| formula | symmetry | measured | functional | result |
|---|---|---|---|---|
| CuAu-I ordered In0.5Ga0.5As | P-4m2 | - | DFT-PBE | density 5.214 g/cm³; mean distance to the nearest neighbour 2.554 Å; lattice constant a 4.214 Å; lattice constant c 5.996 Å; mean distance from the As site to its 4 nearest neighbours 2.588 Å |
| TaCrN2 | Imm2 | - | DFT-PBE | density 11.16 g/cm³; mean distance to the nearest neighbour 2.120 Å; lattice constant a 2.892 Å; lattice constant b 5.501 Å; lattice constant c 4.878 Å; mean distance from the Cr site to its 6 nearest neighbours 2.147 Å |
| In2Ga2Sb3As | Pmm2 | - | DFT-PBEsol | density 5.611 g/cm³; mean distance to the nearest neighbour 2.623 Å; lattice constant a 4.376 Å; lattice constant b 8.788 Å; lattice constant c 6.227 Å; mean distance from the Sb site to its 4 nearest neighbours 2.726 Å |
| SrAsFeCrO6 | R3 | - | DFT-PBE | density 4.809 g/cm³; mean distance to the nearest neighbour 1.900 Å; lattice constant a 5.551 Å; lattice constant c 14.22 Å; mean distance from the Cr site to its 3 nearest neighbours 1.743 Å |
| ordered Sn0.25Si0.75O2 | Immm | - | DFT-PBE | density 4.996 g/cm³; mean distance to the nearest neighbour 1.812 Å; lattice constant a 5.681 Å; lattice constant b 6.118 Å; lattice constant c 6.330 Å; mean distance from the Sn site to its 6 nearest neighbours 2.014 Å |
| AgZr2 | I4/mmm | a = 3.246, c = 12.004 Å (X-ray powder diffraction) | DFT (LDA) | density 8.026 g/cm³; mean distance to the nearest neighbour 2.959 Å; lattice constant a 3.180 Å; lattice constant c 11.88 Å; mean distance from the Ag site to its 12 nearest neighbours 3.033 Å |
| VWN2 | P4/mmm | - | DFT-PBE | density 11.28 g/cm³; mean distance to the nearest neighbour 2.121 Å; lattice constant a 3.020 Å; lattice constant c 4.243 Å; mean distance from the V site to its 6 nearest neighbours 2.131 Å |
| Ba4AlGa3Si4H4 | P3m1 | - | DFT-PBEsol | density 4.681 g/cm³; mean distance to the nearest neighbour 2.127 Å; lattice constant a 8.523 Å; lattice constant c 5.085 Å; mean distance from the Ba site to its 3 nearest neighbours 2.534 Å |